Calculated properties

rhombohedral HgCd3Se2Te2 (R3m) / r2SCAN+rVV10 (remark: doubtful: it includes the strain energy of another functional's geometry) / E_f: -0.49 eV per atom
Ba4Sn (I4/m) / GGA-PBEsol / E_f: -0.33 eV per atom
trigonal AlGeP (P3m1) / rSCAN / E_f: -0.45 eV per atom
rhombohedral Zr5Cd2C3 (R-3m) / TM / E_f: -0.70 eV per atom
orthorhombic MoSnS4 (Pmmn) / GGA-PBEsol (remark: doubtful: it includes the strain energy of another functional's geometry) / E_f: -0.40 eV per atom
cubic Li4HF3 (Pm-3m) / GGA-PBEsol / E_f: -2.32 eV per atom
tetragonal Ti2TaAl (P4/mmm) / WC / E_f: -0.22 eV per atom
rutile titanium dioxide / RPA@r2SCAN / E_f: -3.19 eV per atom [experiment: formation enthalpy = -943.9 kJ/mol (298 K, CODATA review of thermochemical data)]
hexagonal Pt5Cu (P-62m) / rev-vdW-DF2 (remark: doubtful: it includes the strain energy of another functional's geometry) / E_f: 0.02 eV per atom
tetragonal CrNi6Sn (P4/mmm) / mBEEF (remark: doubtful: it includes the strain energy of another functional's geometry) / E_f: -0.07 eV per atom
Co5Mn3 (Pmm2) / PET-OMat-S (machine-learned potential) / E_f: 0.03 eV per atom
monoclinic Ag2N2C2SO (Pm) / r2SCAN+D3(BJ) / E_f: -0.02 eV per atom
cubic HfGa12 (Fm-3m) / HSE (remark: doubtful: it includes the strain energy of another functional's geometry) / E_f: 0.36 eV per atom
monoclinic VNi2Si (P21/m) / RPA@r2SCAN / E_f: -0.34 eV per atom
cubic CuBSi4N4 (P-43m) / DFT-LDA (remark: doubtful: it includes the strain energy of another functional's geometry) / E_f: 1.07 eV per atom
trigonal Hf2TiS2Se4 (P-3m1) / rev-vdW-DF2 / E_f: -1.35 eV per atom
rhombohedral CdBi2S4 (R-3m) / HSE06+D3(BJ) / E_f: -0.55 eV per atom
orthorhombic TiPt3Au2 (Cmmm) / HSE / E_f: -0.54 eV per atom
monoclinic HfTiGe2O8 (C2/m) / WC (remark: doubtful: it includes the strain energy of another functional's geometry) / E_f: -2.48 eV per atom
hexagonal Sr2PdLiAs2 (P-6m2) / DFT-LDA (remark: doubtful: it includes the strain energy of another functional's geometry) / E_f: -1.00 eV per atom
triclinic InGa3SbAs3 (P1) / r²SCAN / E_f: -0.36 eV per atom
rhombohedral BaPbPCl (R3m) / PET-MAD-S 1.6 (machine-learned potential) / E_f: -1.43 eV per atom
hexagonal TaTi2C2 (P63/mmc) / DFT-LDA (remark: doubtful: it includes the strain energy of another functional's geometry) / E_f: -0.69 eV per atom
tetragonal Hg2PbSiP4 (I-4) / r²SCAN / E_f: 0.04 eV per atom